DFT results

La₂Ir₃ZnGe₄ (C222), neutral Ir-site vacancy (VIr) (5-fold site), simulation box of 30 atoms / DFT-r2SCAN / mean outward displacement of first-shell atoms from the defect site: -0.030 Å / greatest distance moved by any host atom: 0.325 Å
TaMn₃Cr₂ (Cmmm) / DFT-PBEsol (remark: doubtful) / highest spin magnetic moment among all atomic sites: 0.373 Bohr magnetons
Ag₂Cu₃(101) surface (P4/mmm), slab thickness = 8.3 Å / DFT-r2SCAN (remark: doubtful) / average DOS within approximately ±0.2 eV of the Fermi level: 0.317 states/eV per atom
SrAuZnSi₂ (I-4m2) / r²SCAN+SOC / average DOS within approximately ±0.2 eV of the Fermi level: 0.223 states/eV per atom
MgHgGa₂Al₂S₆Se₂ (P1) / LAK (remark: doubtful: it includes the strain energy of another functional's geometry) / alloy formation enthalpy from the P1 parent compounds HgGaAlS₃Se and MgGaAlS₃Se: 1.117 meV/atom
Nb₈Co(100) surface (I4/mmm), slab thickness = 4.8 Å / PET-OMat-S (machine-learned potential) / surface energy σ: 2.3 J/m^2
RuCu₂Al₃(101) surface (P4/mmm), slab thickness = 14.2 Å / HSE12s (remark: doubtful: it includes the strain energy of another functional's geometry) / surface energy σ: 2.0 J/m^2
TiRuGe (Pnma), neutral antisite Ge on the Ti sublattice (GeTi), simulation box of 24 atoms / DFT-HSE06 / average DOS within approximately ±0.4 eV of the Fermi level: 0.171 states/eV per atom
MgZn₃O₄(010) surface (Cmcm), slab thickness = 7.8 Å / DFT-r2SCAN / calculated band gap: 0.6 eV [observed: Mg0.25Zn0.75O (alloy, wurtzite, P63mc): band gap = 3.8 eV (film, 300 K, optical absorption)]
La₅Ge₂Te (Fmmm), neutral Ge-site vacancy (VGe) (site 1 of 2), simulation box of 32 atoms / r²SCAN+SOC / average DOS within approximately ±0.4 eV of the Fermi level: 1.122 states/eV per atom
K₃Na₃Pt₃SbTe₅ (Cm), middle pair / r²SCAN+rVV10 / net spin magnetization integrated over the cell: 2 Bohr magnetons / highest spin magnetic moment among all atomic sites: 0.247 Bohr magnetons
Mg₅YPt (Cmcm), Cu-on-Pt substitution (CuPt), 1 in every 6 substituted / DFT-PBEsol / energy of substitution: 2.1 eV
TlCuBiCl₆(100) surface (C2), slab thickness = 13.8 Å / DFT-r2SCAN / highest spin magnetic moment among all atomic sites: 0.579 Bohr magnetons
La2YAlO6 (R-3), Ca substituting for Y, 1 in 4 / AM05 / calculated largest Eg near the Fermi energy: 4.293 eV / calculated E_LUMO − E_HOMO: 0.000 eV
Rh₂MoO₆(001) surface (P4₂/mnm), slab thickness = 18.0 Å / HISS (remark: doubtful) / electron affinity χ: 3.4 eV
Ni₁₂Sn₃Sb (P4/mmm) / DFT-HSE06 (remark: doubtful: it includes the strain energy of another functional's geometry) / formation energy per atom: -0.2 eV per atom